Crystal, Space group, expt., Method, Volume per atom [Å3/atom]
Pb6S2Te3Se, Amm2, -, PET-MAD-S 1.6 (machine-learned potential), 31.7
cubic trilithium antimonide, -, volume 17.64 Å³/atom (diffraction), r2SCAN, 17.5